Calculated properties

We ran DFT (r2SCAN) on CrB-type HfNi and found that its modulus of elasticity in shear is 35 GPa and its Young's modulus E is 97 GPa. We ran DFT (r2SCAN) on Sr2NiTeO6 (space group P-1) and found that its calculated energy gap is 2.18 eV. When Sr2NiTeO6 (C2/m) is measured, the band gap is 3.71 eV (powder, 298 K, diffuse reflectance).